Simulation summary

Q: What does r2SCAN+rVV10 give for GaGeCl [Cmcm]?
A: The V/N is 24 Å^3/atom.

Q: What does r2SCAN+rVV10 give for SrGe2P2 [R-3m]?
A: The V/N is 22 Å^3/atom.

Task: estimate the r2SCAN result for luzonite Cu3AsS4.
Answer: V/N 18 Å^3/atom
In experiments on Cu3AsS4 (Pmn21), the volume is 18.37 Å³/atom (diffraction).

Task: estimate the r2SCAN result for double perovskite Ba2YSbO6.
Answer: V/N 15 Å^3/atom

Task: estimate the r2SCAN+rVV10 result for Na2B12I12 [P-1].
Answer: V/N 27 Å^3/atom

Q: What does r2SCAN+rVV10 give for Tl3Pm2ErTe6 [C2/m]?
A: The V/N is 35 Å^3/atom.

Q: What does r2SCAN+U give for a random substitutional alloy of GdFe0.75V0.25O3 [Pnma]?
A: The V/N is 12 Å^3/atom.

Task: estimate the r2SCAN result for La5Nb2O12 [C2/m].
Answer: V/N 16 Å^3/atom

Task: estimate the r2SCAN result for ThPt2Si2 [P4/nmm].
Answer: V/N 18 Å^3/atom

Q: What does r2SCAN give for ordered Zr0.75Ti0.25N [R-3m]?
A: The V/N is 11 Å^3/atom.

Q: What does r2SCAN give for a random substitutional alloy of CuMo0.625W0.375O4 [P-1]?
A: The V/N is 11 Å^3/atom.

Q: What does r2SCAN give for a random substitutional alloy of Cu2CdSi0.25Ge0.75S4 [Pmn2_1]?
A: The V/N is 20 Å^3/atom.

Task: estimate the r2SCAN result for Ti6C2O [P4_2/mnm].
Answer: V/N 13 Å^3/atom

Task: estimate the r2SCAN+rVV10 result for Ca2RhB [R3m].
Answer: V/N 22 Å^3/atom

Task: estimate the r2SCAN result for a random substitutional alloy of AlTa0.25Nb0.75O4 [C2/m].
Answer: V/N 12 Å^3/atom

Q: What does r2SCAN+rVV10 give for Ba4PdCu [P2/m]?
A: The V/N is 45 Å^3/atom.

Q: What does r2SCAN give for La3Ni2P2N3 [I4/mmm]?
A: The V/N is 15 Å^3/atom.

Task: estimate the r2SCAN result for Zr3P [P4_2/n].
Answer: V/N 20 Å^3/atom

Q: What does r2SCAN+U give for a random substitutional alloy of BiAl0.875Fe0.125O3 [R3c]?
A: The V/N is 11 Å^3/atom.

Q: What does r2SCAN+rVV10 give for Ag2MgGeSe4 [I-4]?
A: The V/N is 25 Å^3/atom.

Task: estimate the r2SCAN+rVV10 result for a random substitutional alloy of Rh0.083Sb1.917Se3 [Pnma].
Answer: V/N 27 Å^3/atom

Task: estimate the r2SCAN result for a random substitutional alloy of Hf0.767Sc0.233Ru [Pm-3m].
Answer: V/N 17 Å^3/atom

Q: What does r2SCAN+rVV10 give for Pb4O2SBr2 [C2/m]?
A: The V/N is 25 Å^3/atom.

Task: estimate the r2SCAN result for ScFe4P2 [P4_2/mnm].
Answer: V/N 13 Å^3/atom